Computed values

[LDA] LaNiSi in I41md, #109, (001) plane strained biaxially by -2%: lattice constant a = 4.031 Å, lattice constant c = 13.91 Å, density = 6.631 g/cm³, mean distance to the nearest neighbour = 2.559 Å, shortest distance from Ni to its first shell of neighbours = 2.317 Å, longest distance from Ni to its first shell of neighbours = 2.335 Å; vs measured: unstrained LaNiSi (I41md): a = 4.18, c = 14.078 Å (powder XRD)